Computed values

## Cr$_{7}$Ge in Pm$\bar{3}$, (001) biaxial strain, ε = -1%
HISS results
calculated band gap: 0.0 eV

## Zn2SSe in P3m1, at 4 GPa
HSE06 hybrid DFT results
calculated smallest valence-to-conduction band gap at the same k-point: 2.887 eV

## Zr$_{2}$TiSe$_{6}$ in C2/m
DFT-LDA results
remark: doubtful: it includes the strain energy of another functional's geometry
heat of formation: -1.2 eV/atom

## MgOCl in C2/m
HSE06+D3 results
avg. NN distance at the Mg site (7 neighbors): 2.314 Å

## Ga$_{2}$At$_{3}$ in I4$_{1}$/amd, (110) biaxial strain, ε = -1.5%
GGA-PBEsol results
E$_{strained}$ − E$_{unstrained}$: 1.726 meV/atom
direction-averaged in-plane stress σ$_{ip}$ (positive for tension): -0.547 GPa

## CoB in Cmcm, strained +3.38% in shear between [010] and [100]
DFT-LDA results
calculated band gap: 0.0 eV
lab value: unstrained CoB (Pnma): band gap 0 eV (a metal, no gap)

## Ti$_{4}$Al$_{3}$ in I4/mmm
PET-OMat-S (machine-learned potential) results
mean atomic volume: 17 Å3/atom

## ordered TiTa0.5Nb0.5Cu4 in C2/m, -1% equibiaxial strain in (010)
PET-OMAD-S (machine-learned potential) results
E$_{strained}$ − E$_{unstrained}$: 2.862 meV/atom
direction-averaged in-plane stress σ$_{ip}$ (positive for tension): -3.526 GPa

## Al$_{5}$As$_{4}$Sb in I$\bar{4}$m2
HSEsol results
calculated band gap: 1.7 eV

## ScNbO4 in Cmc21
r2SCAN meta-GGA results
calculated smallest valence-to-conduction band gap at the same k-point: 3.546 eV
lab value: ScNbO4 (P2/c): optical gap 4.8 eV (from a fit with excitons, not a Tauc plot, at room temperature, by diffuse reflectance, on a powder)

## Ca$_{4}$Te$_{3}$O in Pm$\bar{3}$m
HSE06 hybrid DFT results
m$_{e}$*: 0.35 m0

## HfS in I41md
HSE06 hybrid DFT results
calculated smallest valence-to-conduction band gap at the same k-point: 0.431 eV